{"formula": "Nd₂AuZnSi₂", "sg": "P6̄m2", "case": "pressurized to 6 GPa", "xc": "HSE06 hybrid DFT", "remark": "doubtful: the run may have ended in a false, metastable or unconverged electronic or spin state", "largest single-site spin moment (m_max) [μB]": 3.498}
{"formula": "YLaAl₂Si₂", "sg": "P3̄m1", "case": "in the CaLaAl₂Si₂ lattice", "xc": "HSE06 hybrid DFT", "computed band gap [eV]": 0.0}
{"formula": "LiRuGa₂", "sg": "Fm3̄m", "xc": "GGA-PBEsol", "resistivity ρ at 300 K [micro-ohm cm]": 19}
{"formula": "RuSbAs", "sg": "Pmn21", "xc": "GGA-PBEsol", "lowest zone-centre optic mode frequency (negative when imaginary) [1/cm]": 95.00}
{"formula": "ZrNbSe4", "sg": "I-4m2", "case": "-1.5% uniaxial strain along [001]", "xc": "GGA-PBEsol", "density of states within about 0.2 eV of the Fermi energy [states/eV per atom]": 0.379, "intraband plasma frequency ω_p (isotropic average) [eV]": 3.133, "ħω_p,ab [eV]": 3.394, "direction-averaged ρλ [10⁻¹⁶ Ω m²]": 24.49, "resistivity–mean free path product in the basal plane [10⁻¹⁶ Ω m²]": 21.02, "ρλ along the c-axis [10⁻¹⁶ Ω m²]": 36.60}
{"formula": "SrCuAgGeS₃Se", "sg": "P1", "xc": "HSE06 hybrid DFT", "remark": "without LO-TO splitting", "highest Γ-point phonon frequency [1/cm]": 403}
{"formula": "Mg₃Zn₄S₅Se₂", "sg": "R3m", "case": "under +3.6% shear between [0001] and [112̄0]", "xc": "SevenNet-0+D3(BJ) (machine-learned potential)", "energy difference ΔE with respect to the unstrained lattice [meV/atom]": 1.580, "shear stress [GPa]": 0.644}
{"formula": "ZnAl3", "sg": "C2/m", "xc": "vdW-DF", "density of states within about 0.2 eV of the Fermi energy [states/eV per atom]": 0.377, "⟨v_F⟩ [10⁵ m/s]": 12.43, "intraband plasma frequency ω_p (isotropic average) [eV]": 11.03, "direction-averaged ρλ [10⁻¹⁶ Ω m²]": 6.015}
{"formula": "Na₂Hf₂O₅", "sg": "C2/m", "case": "ε_[100] = +0.75%, uniaxial", "xc": "HSE06 hybrid DFT", "computed band gap [eV]": 5.1}
{"formula": "epsilon-In₂S₃", "case": "biaxially strained by +0.5% in the (101̄0) plane", "xc": "GGA-PBEsol", "mean atomic volume [Å^3/atom]": 22, "measured": "unstrained In2S3 (R-3c): volume 21.83 Å³/atom (diffraction)"}
{"formula": "Ni₇Zn", "sg": "Fm3̄m", "xc": "optB88-vdW", "net spin moment [μ_B/atom]": 0.4}
{"formula": "PdPt₂Cu", "sg": "P4/mmm", "xc": "GGA-PBEsol", "mean atomic volume [Å^3/atom]": 14}
{"formula": "Ga5P4As", "sg": "I-4m2", "xc": "GGA-PBEsol", "mean long-wavelength refractive index": 3.343}
{"formula": "TiNiCuSi₂", "sg": "I4̄m2", "xc": "GGA-PBEsol", "mean atomic volume [Å^3/atom]": 13}
{"formula": "Pb₂TiS₃Se₃", "sg": "P3m1", "xc": "rVV10", "mean atomic volume [Å^3/atom]": 25}
{"formula": "AuAs", "sg": "P2₁/m", "xc": "GGA-PBEsol", "v_t (polycrystal) [km/s]": 1.496, "Debye temperature from elastic wave velocities [K]": 190.4}
{"formula": "YGa4AlP6", "sg": "P3m1", "xc": "HSE06 hybrid DFT", "computed band gap [eV]": 1.8}
{"formula": "V4CrMo3", "sg": "Fmmm", "xc": "HISS", "mean atomic volume [Å^3/atom]": 14}
{"formula": "Ba2N2H", "sg": "C2/c", "xc": "HSE06 hybrid DFT", "K_0 [GPa]": 32}
{"formula": "TaNi₆Cd", "sg": "P4/mmm", "xc": "HSE06 hybrid DFT", "formation energy from the elements [eV atom⁻¹]": -0.1}
{"formula": "ZrGa₂Al", "sg": "P4/mmm", "xc": "MS-B86bl", "mean atomic volume [Å^3/atom]": 17}
{"formula": "BaSr₃Mg₂As₄", "sg": "Cm", "case": "ε_[001] = +1.5%, uniaxial", "xc": "r2SCAN meta-GGA", "total (electronic + ionic) dielectric constant": 15}
{"formula": "Ti₂N₂O", "sg": "I4/mmm", "case": "in the Zr₂N₂O lattice", "xc": "HSE06 hybrid DFT", "remark": "without LO-TO splitting", "highest Γ-point phonon frequency [1/cm]": 497}
{"formula": "InGa₄PAs₄", "sg": "R3m", "case": "biaxially strained by +0.75% in the (0001) plane", "xc": "r2SCAN meta-GGA", "remark": "without LO-TO splitting", "highest Γ-point phonon frequency [1/cm]": 360}
{"formula": "CuF₃", "sg": "C2/m", "case": "biaxially strained by -0.8% in the (001) plane", "xc": "mTASK", "net spin moment [μ_B/atom]": 0.5}
{"formula": "VRu3", "sg": "Pm-3m", "xc": "HSE06 hybrid DFT", "density of states within about 0.2 eV of the Fermi energy [states/eV per atom]": 0.870, "⟨v_F⟩ [10⁵ m/s]": 5.583}
{"formula": "NbS₂", "sg": "R3̄m", "xc": "HSE06+D3(BJ)", "remark": "without LO-TO splitting", "highest Γ-point phonon frequency [1/cm]": 433, "measured": "NbS2 (3-layer polytype, R3m): highest zone-centre phonon 450 cm⁻¹ (Raman spectroscopy)"}
{"formula": "CrAs₂", "sg": "P6̄m2", "xc": "WC", "Hill shear modulus [GPa]": 51.62, "aggregate Young's modulus Y (VRH) [GPa]": 133.9, "elastic stiffness constant C11 [GPa]": 143.9, "elastic stiffness constant C12 [GPa]": 78.49, "elastic stiffness constant C13 [GPa]": 67.20, "elastic stiffness constant C33 [GPa]": 323.2}
{"formula": "Ti₃Zn₂Si", "sg": "P4/mmm", "xc": "SOGGA", "mean atomic volume [Å^3/atom]": 14}
{"formula": "Mg₂Zn₂STe₂Se", "sg": "Pm", "xc": "r2SCAN meta-GGA", "formation energy from the elements [eV atom⁻¹]": -1.0}
{"formula": "ordered Mo₀.₅W₂.₅Pt", "sg": "C2/m", "xc": "GGA-PBEsol", "longitudinal acoustic velocity (polycrystalline average) [km/s]": 4.949, "v_t (polycrystal) [km/s]": 2.485, "Debye temperature from elastic wave velocities [K]": 332.9}
{"formula": "1T-TiS2", "sg": "P-3m1", "xc": "vdW-DF3-opt1", "mean atomic volume [Å^3/atom]": 18, "measured": "volume 18.96 Å³/atom (diffraction)"}